Calculated properties

half-Heusler HfPtGe [F-43m]
functional: PET-MAD-S 1.6+D3(BJ) (machine-learned potential)
remark: without LO-TO splitting
ω_max(Γ): 195 cm⁻¹

In2NAs [P-4m2]
functional: GGA-PBEsol
remark: without LO-TO splitting
ω_max(Γ): 404 cm⁻¹

AuCu3-type ScIn3 [Pm-3m]
functional: GGA-PBEsol
remark: without LO-TO splitting
ω_max(Γ): 190 cm⁻¹

AgCuIn2 [Pmm2]
functional: MACE-MPA-0 (machine-learned potential)
remark: without LO-TO splitting
ω_max(Γ): 167 cm⁻¹

ordered Sc0.5In0.5N [P3m1]
functional: PET-OMAD-S (machine-learned potential)
remark: without LO-TO splitting
ω_max(Γ): 574 cm⁻¹

ScAlNAs [P3m1]
functional: MACE-MPA-0 (machine-learned potential)
remark: without LO-TO splitting
ω_max(Γ): 583 cm⁻¹

CdPd [P-6m2]
functional: GGA-PBEsol
remark: without LO-TO splitting
ω_max(Γ): 204 cm⁻¹

zinc oxide (ZnO) [F-43m]
functional: GGA-PBEsol
remark: without LO-TO splitting
ω_max(Γ): 385 cm⁻¹
experiment: ZnO (P63mc): highest zone-centre phonon 552 cm⁻¹ (the silent B1 mode, at 10 K, by inelastic neutron scattering, on a single crystal)

LiBaF3 [Pm-3m], +2% uniaxial strain along [001]
functional: GGA-PBEsol
remark: without LO-TO splitting
ω_max(Γ): 408 cm⁻¹

scheelite-type SrMoO4 [I41/a]
functional: PET-OMAD-S (machine-learned potential)
remark: without LO-TO splitting
ω_max(Γ): 872 cm⁻¹
experiment: highest zone-centre phonon 886 cm⁻¹ (powder, FT-Raman)

Nb2Hf2C3 [I4/mmm]
functional: SevenNet-0 (machine-learned potential)
remark: without LO-TO splitting
ω_max(Γ): 664 cm⁻¹

hexagonal magnesium diboride, -2.4% biaxial strain in (11-20), no Poisson relaxation
functional: GGA-PBEsol
remark: without LO-TO splitting
ω_max(Γ): 716 cm⁻¹

sodium iodide (NaI) [Fm-3m]
functional: GGA-PBEsol
remark: without LO-TO splitting
ω_max(Γ): 118 cm⁻¹
experiment: NaI (Fm-3m): highest zone-centre phonon 115 cm⁻¹ (film, far-infrared transmission)

BAl2As3 [Imm2]
functional: GGA-PBEsol
remark: without LO-TO splitting
ω_max(Γ): 598 cm⁻¹

perovskite cesium calcium fluoride
functional: GGA-PBEsol
remark: without LO-TO splitting
ω_max(Γ): 368 cm⁻¹

CaC2 [I4/mmm], +2.4% biaxial strain in the (100) plane, other dimensions held
functional: GGA-PBEsol
remark: without LO-TO splitting
ω_max(Γ): 1856 cm⁻¹
experiment: unstrained CaC2 (I4/mmm): highest zone-centre phonon 1864 cm⁻¹ (powder, Raman at room temperature)

W4Al2CN [P-3m1]
functional: GGA-PBEsol
remark: without LO-TO splitting
ω_max(Γ): 744 cm⁻¹

HfZrTiN3 [I4mm]
functional: SevenNet-0 (machine-learned potential)
remark: without LO-TO splitting
ω_max(Γ): 566 cm⁻¹

smithsonite (zinc carbonate), at 2.5 GPa
functional: GGA-PBEsol
remark: without LO-TO splitting
ω_max(Γ): 1418 cm⁻¹
experiment: ZnCO3 (R-3c) at ambient pressure: highest zone-centre phonon 1408 cm⁻¹ (powder, Raman)

TiNbC [R3m]
functional: GGA-PBEsol
remark: without LO-TO splitting
ω_max(Γ): 670 cm⁻¹

wurtzite BP [P63mc], +2% biaxial strain in the (0001) plane, other dimensions held
functional: PET-OMAD-S (machine-learned potential)
remark: without LO-TO splitting
ω_max(Γ): 755 cm⁻¹
experiment: unstrained BP (zinc blende, F-43m): highest zone-centre phonon 794 cm⁻¹ (300 K, Raman scattering)

SrCu2Si2 [I4/mmm]
functional: GGA-PBEsol
remark: without LO-TO splitting
ω_max(Γ): 346 cm⁻¹

B1 lead(II) sulfide, (001)-plane biaxial strain: +3.6%
functional: GGA-PBEsol
remark: without LO-TO splitting
ω_max(Γ): 75 cm⁻¹
experiment: unstrained PbS (Fm-3m): highest zone-centre phonon 65 cm⁻¹ (at 300 K)

Ni2ZrSi2 [I4/mmm]
functional: GGA-PBEsol
remark: without LO-TO splitting
ω_max(Γ): 501 cm⁻¹